Computed values

- Fe3Co3Ni4 [P3m1, trigonal]: DFT (r2SCAN) mean atomic volume 11.0 Å³ per atom
- MoSbF6 [R-3, rhombohedral]: PET-OMat-S (machine-learned potential) (remark: doubtful: it relaxed to a cell whose proportions differ from the given one's by over 8%) mean atomic volume 19.0 Å³ per atom
- InGa3Al2As2Sb4 [P1, triclinic], uniaxial strain ε = +1% along [010]: DFT (r2SCAN) mean atomic volume 28.0 Å³ per atom
- C6H10N4O [P-1], at 0.5 GPa: HSE06+D3 mean atomic volume 9.5 Å³ per atom [experimental value: C6H10N4O (P-1) at ambient pressure: volume 10.34 Å³/atom (123 K, diffraction)]
- titanium dichloride [Fmm2, orthorhombic], +0.5% isotropic strain within the (010) plane: DFT (LDA) mean atomic volume 18.2 Å³ per atom
- beta-silver aluminate: DFT-PBEsol mean atomic volume 12.7 Å³ per atom [experimental value: volume 12.73 Å³/atom (diffraction)]
- ZrTaFe2Ir2Ga2 [P-4m2]: MACE-MPA-0 (machine-learned potential) mean atomic volume 14.8 Å³ per atom
- SrMg2InGe [I4mm, tetragonal], under 4.5 GPa: DFT (r2SCAN) mean atomic volume 23.4 Å³ per atom